DFT results

strontium pyroniobate in Cmc2₁, -1% (100) biaxial strain
functional: r²SCAN
volume: 13.7 Å^3/atom
experiment: unstrained Sr2Nb2O7 (Cmc21): volume 13.58 Å³/atom (diffraction)

Si3CO8 in C2, +1.5% biaxial strain in the (001) plane
functional: GLLB-SC
hole eff. mass (directional harmonic avg.): 2.716 m_e

AuAgTe4 in P2/c
functional: r²SCAN
remark: without LO-TO splitting
top zone-centre optical mode: 170 cm⁻¹
experiment: highest zone-centre phonon 158 cm⁻¹ (300 K, polarized Raman)

Sn₂Pd₂TiZr in P4̄m2, 6 GPa
functional: PET-MAD-S 1.6 (machine-learned potential)
lowest zone-centre optic mode frequency (negative when imaginary): 102.7 cm⁻¹

AlBa₂SbO₆ in P4/mmm
functional: MACE-MPA-0 (machine-learned potential)
C44: 110.1 GPa
Poisson's ratio (Voigt–Reuss–Hill average): 0.227
longitudinal wave velocity of the polycrystalline aggregate: 6.240 km s⁻¹
transverse sound velocity vt of the polycrystalline aggregate: 3.707 km s⁻¹
Debye temperature (elastic): 514.9 K

GaBNP in P6̄m2
functional: MACE-MPA-0 (machine-learned potential)
remark: doubtful: it includes the strain energy of another functional's geometry
ΔHf: -0.13 eV/atom

ZnCd₅O₆ in P3̄m1
functional: PBE+D4
volume: 12.7 Å^3/atom

FeB-type HfSi in Pnma, -1.2% biaxial strain in the (100) plane
functional: RPBE
DOS within ~0.2 eV of EF: 0.220 states/eV per atom

NbTaC₂ in P6̄, +1.5% (0001) biaxial strain
functional: SevenNet-0 (machine-learned potential)
volume: 12.5 Å^3/atom

rutile tungsten dioxide
functional: PW91
volume: 11.3 Å^3/atom
experiment: WO2 (P21/c): volume 11.09 Å³/atom (diffraction)

Sb₂STe₂, sheet, under an in-plane biaxial strain of +1.5%
functional: LDA
remark: doubtful
CBM depth below vacuum: 4.38 eV

AlGaO₃ in Cm
functional: MACE-MPA-0 (machine-learned potential)
ΔHf: -2.57 eV/atom

Nb₂Ta₂AsP₃ in Cm, -1.2% (010) biaxial strain
functional: optB88-vdW
volume: 16.4 Å^3/atom

InGa5Al2Se8 in P3m1
functional: PBE0@PBE
calculated bandgap energy: 2.24 eV

CoBiO₂S in Pmm2
functional: PBEsol
remark: not the ground state
DOS within ~0.2 eV of EF: 0.454 states/eV per atom
spin polarization ratio near the Fermi energy: -39.98 %
max. atomic spin moment ms: 1.762 μ_B

Y₃GaN₄ in P3m1
functional: HSE06@PBE
calculated smallest direct gap: 1.986 eV

NiCo₃Ru₄ in P4/mmm
functional: MACE-MPA-0 (machine-learned potential)
ΔHf: 0.32 eV/atom

NaKMnF4 in I4mm
functional: PBEsol
max. atomic spin moment ms: 4.438 μ_B

Ga₃PAs₂ in P6₃mc, +0.8% (101̄0) biaxial strain
functional: LAK
hole eff. mass (directional harmonic avg.): 0.215 m_e

In₂ZnGd₂Li in P6̄m2
functional: PET-OMat-S (machine-learned potential)
B0: 45 GPa

Mn₂SSe in C222
functional: TPSS
magnetization M: 0.00 Bohr magnetons per atom

In4BP5 in Cm
functional: r²SCAN
ΔHf: -0.21 eV/atom

Sn₂CdMgO₆ in R3, +1% (0001) biaxial strain
functional: PBE
average electron effective mass: 0.21 m_e

Mo6RuNi in Pm-3, -4.5% uniaxial strain along [001]
functional: PBEsol
density ρ: 10.69 g/cm³
average nearest-neighbor distance: 2.474 Å
minimum first-shell distance around Mo: 2.326 Å
maximum distance from Mo to its first-shell neighbors: 3.006 Å
⟨ε⊥⟩: 1.224 %

Ni₃PtGe₂Si₂ in Pm, uniaxially strained by +1% along [010]
functional: PBEsol
DOS within ~0.4 eV of EF: 0.300 states/eV per atom
E_strain: 0.559 meV atom⁻¹
applied uniaxial stress (σ > 0 for tension): 1.064 GPa

cubic K2SiF6 in Fm-3m, +2% biaxial strain in the (001) plane
functional: r²SCAN
volume: 14.7 Å^3/atom
experiment: unstrained K2SiF6 (Fm-3m): volume 14.47 Å³/atom (diffraction)

SnAu₄Sb in R3, 6 GPa
functional: PBE
volume: 20.0 Å^3/atom

Pd6GeSi2 in P-62m, +1% uniaxial strain along [11-20]
functional: PBEsol
DOS within ~0.2 eV of EF: 0.224 states/eV per atom
E_strain: 0.446 meV atom⁻¹
applied uniaxial stress (σ > 0 for tension): 0.969 GPa

SbVS₄ in P6₃/mmc, ferromagnetic order
functional: vdW-DF-cx
DOS within ~0.4 eV of EF: 0.605 states/eV per atom
spin polarization ratio near the Fermi energy: 37.18 %
max. atomic spin moment ms: 0.978 μ_B

h-scandium mononitride
functional: GW (G0W0@PBE)
calculated bandgap energy: 1.64 eV
experiment: ScN (Fm-3m): band gap 0.9 eV

stage-1 LiC₆, -1.5% (0001) biaxial strain
functional: PBEsol
lowest zone-centre optic mode frequency (negative when imaginary): 236.0 cm⁻¹

Sn3PbSe2Te2 in I4/mmm, -3% biaxial strain in the (001) plane
functional: LDA
E_strain: 28.97 meV atom⁻¹
mean in-plane stress σ∥ (positive = tensile): -5.707 GPa